Computed values

Within rev-vdW-DF2, CdSnO2 (space group P4mm) (at 3 GPa) is found to have a volume of 18 Å³/atom. Measurements on unstrained TlSr (Pm-3m) find a volume of 32.58 Å³/atom (diffraction). Within PBEsol, TlSr (space group Pm-3m) (+1.2% biaxial strain in the (001) plane) is found to have a volume of 33 Å³/atom. In the lab, unstrained MgK2H4 (I4/mmm) shows a volume of 15.82 Å³/atom (diffraction). MgK2H4 (space group I4/mmm) (+1.2% biaxial strain in the (001) plane) was studied in SevenNet-0 (machine-learned potential), where its volume equals 16 Å³/atom. PdNa2I6 (space group I4/mmm) was studied in MACE-MPA-0 (machine-learned potential) (remark: doubtful: it relaxed to a cell whose proportions differ from the given one's by over 8%), where its volume equals 37 Å³/atom. GeIn2S2Te2 (space group I-4m2) was studied in PET-MAD-S 1.6 (machine-learned potential), where its volume equals 27 Å³/atom. Within PBEsol, Pd5Hf (space group F-43m) is found to have a volume of 16 Å³/atom. PbSnSSe (space group R3m) (+0.8% biaxial strain in the (0001) plane) was studied in LDA, where its volume equals 26 Å³/atom. Within PBEsol, InBP2 (space group R3m) is found to have a volume of 18 Å³/atom. ordered AlP0.5Sb0.5 (space group R-3m) was studied in PBE, where its volume equals 20 Å³/atom. In experiments on RuSrO3 (Pnma) at ambient pressure, the volume is 12.08 Å³/atom (diffraction). Within r²SCAN, cubic RuSrO3 (space group Pm-3m) (at 5 GPa) is found to have a volume of 12 Å³/atom. Within PBE, VTa3O10 (space group Amm2) is found to have a volume of 17 Å³/atom. Within PBEsol, K2TaNbO6 (space group P4/mmm) is found to have a volume of 13 Å³/atom. As measured, unstrained Mg2As2O7 (C2/m) has a volume of 11.77 Å³/atom (diffraction). thortveitite-type Mg2As2O7 (space group C2/m) (+2% biaxial strain in the (001) plane) was studied in PBE, where its volume equals 13 Å³/atom. Within PBE+D3(BJ), ordered MoSe1.25Te0.75 (space group P3m1) (+3.6% biaxial strain in the (0001) plane) is found to have a volume of 22 Å³/atom. ordered In0.5Al1.5O3 (space group R3) (+1.6% biaxial strain in the (0001) plane) was studied in MACE-MPA-0 (machine-learned potential), where its volume equals 10 Å³/atom. Mo2WTaC4 (space group P-6m2) was studied in PBEsol, where its volume equals 12 Å³/atom. Within MACE-MPA-0 (machine-learned potential), AlGa2Sb3 (space group Imm2) (+2% uniaxial strain along [100]) is found to have a volume of 30 Å³/atom. Within PBEsol, Ba2O3 (space group I41md) is found to have a volume of 18 Å³/atom. MoNbCSi (space group Pmn21) was studied in r²SCAN, where its volume equals 13 Å³/atom. Within PBE+D3(BJ), SnTaS4 (space group P-6m2) is found to have a volume of 20 Å³/atom. Al3ScO6 (space group Cm) was studied in PBE, where its volume equals 10 Å³/atom. Within PBEsol, Nb2TiHf2N5 (space group Immm) (+0.75% biaxial strain in the (010) plane) is found to have a volume of 11 Å³/atom. Within SevenNet-0 (machine-learned potential), Ni3CoHf2Si4 (space group C222) (-1.5% biaxial strain in the (001) plane) is found to have a volume of 13 Å³/atom. Ti2CN (space group P4/mmm) (+0.8% uniaxial strain along [100]) was studied in PBE, where its volume equals 10 Å³/atom.